We ran r²SCAN0 on TcCs$_3$O$_4$ [I-42m] and found that its calculated smallest direct gap is 3.503 eV.

When B$_6$As$_5$Sb [Pm] (-3% biaxial strain in the (100) plane) is calculated with HSE, the calculated smallest direct gap is 1.629 eV, the hole mass (harmonic mean over directions) is 0.236 m_e, the energy relative to the unstrained cell is 30.21 meV/atom and the mean in-plane stress, positive in tension is -11.79 GPa.

When TiCa$_4$N$_4$ [P-1] (-3% uniaxial strain along [001]) is calculated with r²SCANh, the calculated smallest direct gap is 2.693 eV.

When AgAuSrO2 [C2/c] is calculated with HSE, the calculated smallest direct gap is 2.764 eV.

We ran B1WC on ZnHg$_3$S$_2$Se$_2$ [Cmm2] and found that its calculated smallest direct gap is 0.560 eV and its median energy of the optical transitions is 4.140 eV.

We ran B3LYP on GeF4 [C2/c] and found that its calculated smallest direct gap is 8.225 eV.

We ran GGA-PBEsol on B1 BaO (+1.5% shear strain between [001] and [110]) and found that its calculated smallest direct gap is 1.883 eV. Experiment gives unstrained BaO (NaCl type, Fm-3m) a smallest direct gap of 3.98 eV (single crystal, 2 K, direct gap at X point).

When C$_6$H$_5$FN$_2$ [P-1] is calculated with LAK, the calculated smallest direct gap is 3.852 eV.

When PtSn$_3$SSe$_7$ [Cm] is calculated with r²SCANh, the calculated smallest direct gap is 1.306 eV.

When Se [C222$_1$] is calculated with GW (G₀W₀@PBE), the calculated smallest direct gap is 1.921 eV. When Se (P3221) is measured, the smallest direct gap is 1.95 eV (at an unstated temperature).

We ran GW (G₀W₀@r²SCAN) on CaGe$_4$O$_9$ [C2] (+1% biaxial strain in the (010) plane) and found that its calculated smallest direct gap is 5.700 eV.

When MgBaTe$_2$ [P4/mmm] is calculated with TPSSh, the calculated smallest direct gap is 0.760 eV.